SevenNet-0 (machine-learned potential) run on Li2TaSbO6 [R-3, #148] (remark: without LO-TO splitting) finished: top optical phonon = 814 cm-1
rev-vdW-DF2 run on yttrium aluminum nitride (YAlN2) [R-3m, #166] (remark: without LO-TO splitting) finished: top optical phonon = 621 cm-1
r2SCAN run on SiSn [Pmma, #51], -3% uniaxial strain along [010] (remark: without LO-TO splitting) finished: top optical phonon = 410 cm-1
PBEsol run on cubic ZnTe (remark: without LO-TO splitting) finished: top optical phonon = 186 cm-1; vs experiment: highest zone-centre phonon = 177 cm⁻¹ (zinc blende, single crystal, 300 K, off-resonance Raman)
r2SCAN run on In2AsSb [P-4m2, #115] (remark: without LO-TO splitting) finished: top optical phonon = 204 cm-1
r2SCAN run on tetragonal HfH2 (remark: without LO-TO splitting) finished: top optical phonon = 1412 cm-1
PBE run on HfPdSi [Pnma], at 5 GPa (remark: without LO-TO splitting) finished: top optical phonon = 366 cm-1
LDA run on magnesium cadmium mercury sulfide (MgCdHgS3) [P3m1, #156] (remark: without LO-TO splitting) finished: top optical phonon = 360 cm-1
rigid-ion Morse (force field) run on Cu2O [Pn-3m], +3% uniaxial strain along [111], other dimensions held (remark: without LO-TO splitting) finished: top optical phonon = 645 cm-1; vs experiment: unstrained Cu2O (cuprite, Pn-3m): highest zone-centre phonon = 605 cm⁻¹ (single crystal, infrared reflectance with Kramers-Kronig transformation)
r2SCAN run on C [Fd-3m], -1.5% uniaxial strain along [110], other dimensions held (remark: without LO-TO splitting) finished: top optical phonon = 1365 cm-1; vs experiment: unstrained C (diamond, Fd-3m): highest zone-centre phonon = 1332 cm⁻¹ (single crystal, T2g, Raman)
PBEsol run on cadmium oxide (CdO) [P4_2/mnm, #136] (remark: without LO-TO splitting) finished: top optical phonon = 489 cm-1; vs experiment: CdO (rocksalt, Fm-3m): highest zone-centre phonon = 262 cm⁻¹ (infrared measurements)
PBEsol run on MoSi2-type Hf2Cu, -1.6% biaxial strain in the (001) plane (remark: without LO-TO splitting) finished: top optical phonon = 162 cm-1
GFN1-xTB (tight binding) run on tin silicide (Sn2Si3) [Cm, #8], +2% biaxial strain in the (001) plane (remark: without LO-TO splitting) finished: top optical phonon = 477 cm-1
PET-OMat-S+D3(BJ) (machine-learned potential) run on WMoS2Se2 [P3m1, #156], +2% biaxial strain in the (0001) plane, other dimensions held (remark: without LO-TO splitting) finished: top optical phonon = 433 cm-1
MACE-MPA-0 (machine-learned potential) run on magnesium cadmium mercury selenide (MgCd2HgSe4) [Pmm2, #25] (remark: without LO-TO splitting) finished: top optical phonon = 254 cm-1
PBEsol+D3(BJ) run on SiO2 [P6_322, #182], at 8 GPa (remark: without LO-TO splitting) finished: top optical phonon = 1346 cm-1; vs experiment: SiO2 (P42/mnm) at ambient pressure: highest zone-centre phonon = 966.2 cm⁻¹ (Raman)
PBEsol run on LiNbO3-type MgTiO3 (remark: without LO-TO splitting) finished: top optical phonon = 782 cm-1; vs experiment: MgTiO3 (R-3): highest zone-centre phonon = 714 cm⁻¹ (powder, 293 K, Raman spectroscopy)
LDA run on InBN2 [P-6m2, #187] (remark: without LO-TO splitting) finished: top optical phonon = 940 cm-1
PET-OMat-S (machine-learned potential) run on Na6VWO8 [P2] (remark: without LO-TO splitting) finished: top optical phonon = 733 cm-1
PET-OMat-S (machine-learned potential) run on CrTi6C4Si [P-6m2] (remark: without LO-TO splitting) finished: top optical phonon = 679 cm-1
PET-OMat-S (machine-learned potential) run on B2 AuMg [Pm-3m, #221], +3.6% uniaxial strain along [001] (remark: without LO-TO splitting) finished: top optical phonon = 188 cm-1
LDA run on Al-In compound AlIn [P4/mmm, #123] (remark: without LO-TO splitting) finished: top optical phonon = 212 cm-1
GFN1-xTB (tight binding) run on anatase TiO2 [I4_1/amd, #141], +3% biaxial strain in the (001) plane, other dimensions held (remark: without LO-TO splitting) finished: top optical phonon = 465 cm-1; vs experiment: unstrained TiO2 (anatase, I41/amd): highest zone-centre phonon = 639 cm⁻¹ (powder, Raman)
SevenNet-l3i5 (machine-learned potential) run on lithium titanium molybdenum oxide (Li2TiMoO4) [P-6m2, #187] (remark: without LO-TO splitting) finished: top optical phonon = 746 cm-1